Compound	Symmetry	System	Method	V/N [A^3/atom]	lab value
Co2 Hf1 Si2	I4/mmm, tetragonal	-	BLYP	13.9	-
Au3 S1 Se3 Ta1	R3m, rhombohedral	-	PET-MAD-S 1.6+D3(BJ) (machine-learned potential)	26.0	-
SnGeSi6	Cm	-	HISS	21.7	-
BaAsF	Cmcm	+2% biaxial strain in the (001) plane	DFT (PBEsol)	23.9	-
Sr2Na2NiO2Se2	I4/mmm	-	PET-OMat-S (machine-learned potential)	19.6	-
B1 Ga1 P2	P-4m2, tetragonal	+2.4% (110) biaxial strain	PET-OMat-S (machine-learned potential)	16.3	-
W2VSi6	C222	-	DFT (PBEsol)	13.0	-
As1 Cd1 N1 Th1	R-3m, rhombohedral	-0.75% axial strain in the [11-20] direction	SevenNet-0+D3(BJ) (machine-learned potential)	20.4	-
Ru5 Si4 Ta1	P4/mmm, tetragonal	+1.5% (110) biaxial strain	DFT (r2SCAN)	13.2	-
Pb3GeSe4	P4/mmm	-	HISS	27.6	-
Co1 Ta2	I4/mcm, tetragonal	-	hybrid DFT (HSE06)	15.2	volume = 15.49 Å³/atom (diffraction)
SnZn3TeSe3	Pm	-	hybrid DFT (HSE06)	26.9	-
Ca1 Ga3 Zn2	P6/mmm, hexagonal	-	hybrid DFT (HSE06)	19.4	-
La1 O4 Ta1	I4₁/amd, tetragonal	-	DFT (r2SCAN)	16.5	La1 O4 Ta1 (Cmc21): volume = 13.63 Å³/atom (diffraction)
As4 Mo1 Ta1 W2	Amm2, orthorhombic	-	OFR2	16.3	-
Au3 In3 Pd2	P-62m, hexagonal	-	DFT (r2SCAN)	18.4	-